First-principles data

compound, space group, system, theory, volume [Å³/atom], measured
Ag5SbO4Se, P4/nmm, -, DFT (PBEsol), 17, -
tetragonal WSiO4, I4_1md, Imm2 site ordering, CHGNet 0.3.0 (machine-learned potential), 10, -
monoclinic Pd8Ge2Bi, C2/m, -, SevenNet-0 (machine-learned potential), 17, -
trigonal Pb6SSe4Te, P3m1, -, SevenNet-0 (machine-learned potential), 30, -
tetragonal Ni2Al, I4/mcm, -, DFT (r2SCAN), 12, -
tetragonal CaIn2Te4, I422, -, DFT (PBEsol), 33, -
monoclinic Pb4Cd2Te5Se, C2/m, -, DFT (r2SCAN), 32, -
La3Cu, P4/mmm, -, DFT (r2SCAN), 31, -
rhombohedral SmSI, R-3m, -, PET-OMat-S+D3(BJ) (machine-learned potential), 32, volume 32.42 Å³/atom (diffraction)
rock-salt indium mononitride, -, -2.4% biaxial strain parallel to (001), DFT (PBEsol), 12, unstrained InN (P63mc): volume 15.39 Å³/atom (diffraction)
cubic barium titanium oxide, -, -, DFT (PBEsol), 13, volume 12.87 Å³/atom (diffraction)
triclinic C9H8INO2S, P-1, at 3 gigapascals, rVV10, 10, "C9H8INO2S (P-1) at ambient pressure: volume 12.69 Å³/atom (298 K, diffraction)"